Simulation summary

At the rigid-ion Morse (force field) level, tetragonal ordered Ge0.5Si0.5O2 [I-4] (+2.4% biaxial strain in the (110) plane) (remark: doubtful) shows a cell volume per atom of 19.1 Å³/atom.
At the r²SCAN level, a sheet of SnMgO2 (+3% uniaxial strain along a shortest lattice vector, other dimensions held) (remark: doubtful) shows an ionization potential (IP) of 3.83 eV.
According to GW (G0W0@PBE), rhombohedral ordered Mg0.5Zn0.5O [R-3m] (+2% biaxial strain in the (0001) plane) has a calculated E_g^dir of 4.201 eV. In the lab, Mg0.5Zn0.5O (alloy, P63mc) shows a band gap of 4.5 eV (film).
According to PBE, C15 TaV2 [Fd-3m] (+0.75% uniaxial strain along [001]) has a crystallographic density D_x of 10.30 g cm⁻³, a nearest-neighbor distance averaged over all atoms of 2.663 Å, a shortest center-to-vertex distance in the Ta coordination polyhedron of 2.955 Å, a maximum first-shell bond length around tantalum of 3.094 Å and an average lateral strain of -0.291 %.
According to PBEsol, low quartz (SiO2) (-3% biaxial strain in the (0001) plane) has an a of 4.810 Å, a cell parameter along the c axis of 5.486 Å, a crystallographic density D_x of 2.723 g cm⁻³, a nearest-neighbor distance averaged over all atoms of 1.619 Å, a shortest center-to-vertex distance in the O coordination polyhedron of 1.619 Å and a maximum first-shell bond length around oxygen of 1.625 Å. When unstrained SiO2 (quartz, P3221) is measured, a = 4.91, c = 5.41 Å (powder, natural mineral in iron ore, XRD Rietveld refinement). When unstrained SiO2 (β-quartz (low-temperature, trigonal), P3121) is measured, the density is 2.65 g/cm³ (298 K).
According to PBEsol, tetragonal As2 La1 Ru2 [I4/mmm] has a lowest q = 0 optical phonon frequency ν_opt (minus sign if imaginary) of 98.05 1/cm.
At the rigid-ion Morse (force field) level, tetragonal O8 Sn1 Ti2 Zr1 [I-4] (-1.2% uniaxial strain along [001]) shows a cell volume per atom of 11.0 Å³/atom.
According to r²SCAN, tetragonal ordered Sc0.5In0.5N [P4/mmm] (+0.5% uniaxial strain along [001]) has a strain energy E_s of 0.193 meV/atom and a uniaxial stress (tension positive) of 1.191 GPa.
At the PBE+D3(BJ) level, trigonal Li1 Na1 Nb1 S2 [P3m1] shows a cell volume per atom of 18.5 Å³/atom.
At the PBEsol+D3(BJ) level, Ga6Al2TeSe7 [P3m1] (+1% biaxial strain in the (10-10) plane) shows a hole effective mass m_h* harmonically averaged over directions of 0.262 m_0.
According to PET-MAD-S 1.6 (machine-learned potential), a sheet of Sn2Ge2Se5S3 (-1.2% biaxial strain in its plane) has a strain energy E_s of 3.535 meV/atom and a mean in-plane stress (σ_xx + σ_yy)/2 (negative in compression) of -1.239 N/m.
According to HSE03, pyrochlore In2Si2O7 (at 6 GPa) has a calculated E_g of 3.62 eV.
According to PBEsol, TiIn [P4/mmm] (-0.75% uniaxial strain along [100]) has a density of states within about 0.2 eV of the Fermi energy of 0.792 states/eV per atom, an average Fermi velocity of 3.699 10⁵ m/s, a strain energy E_s of 0.712 meV/atom and a uniaxial stress (tension positive) of -1.205 GPa.
According to PBE, monoclinic Fe4 Ni5 Pt1 [P2/m] (-3% biaxial strain in the (100) plane) has a density of states within about 0.2 eV of the Fermi energy of 0.795 states/eV per atom, a degree of spin polarisation around E_F of -44.18 % and a largest local spin magnetic moment μ_spin of 2.659 μ_B.
At the r²SCAN level, monoclinic Nb1 Ta5 [P2/m] (+2.4% uniaxial strain along [001]) shows a cell volume per atom of 18.2 Å³/atom.
According to r²SCAN, Mg3FeSi2O8 [Pmc21] (+2.25% uniaxial strain along [010]) has a magnetization M of 0.29 μB per atom.
At the PW91 level, K4BiNbCl12 [R-3m] (remark: doubtful: it includes the strain energy of another functional's geometry) shows a heat of formation of -1.59 eV/atom.
According to PBE, Hf3TiO8 [P-4m2] has a calculated E_g of 2.28 eV.
At the r²SCAN level, rhombohedral Ni1 O1 [R-3m] shows a largest local spin magnetic moment μ_spin of 1.589 μ_B. Experiment gives it an ordered moment of 2 μB (rhombohedral, for Ni, neutron diffraction).
At the PET-OMat-S (machine-learned potential) level, tetragonal C1 Si5 [I-4m2] shows an elastic tensor component C44 of 82.51 GPa.
At the PBE level, orthorhombic ordered Sn0.5Si1.5GeC [Amm2] shows a density of states within about 0.2 eV of the Fermi energy of 0.215 states/eV per atom.
According to PBE+D3(BJ), orthorhombic ordered Mo0.75W0.25S2 [Imm2] (+1.5% uniaxial strain along [001]) (remark: doubtful) has a conduction-band effective mass of 0.60 m_0.
According to r²SCAN, cubic Al1 In1 Pt1 [F-43m] (+1.2% biaxial strain in the (001) plane) has a cell volume per atom of 19.8 Å³/atom.
According to GFN1-xTB (tight binding), monoclinic Ir7 Ni1 [C2/m] (+1.2% biaxial strain in the (100) plane) has a cell volume per atom of 15.1 Å³/atom.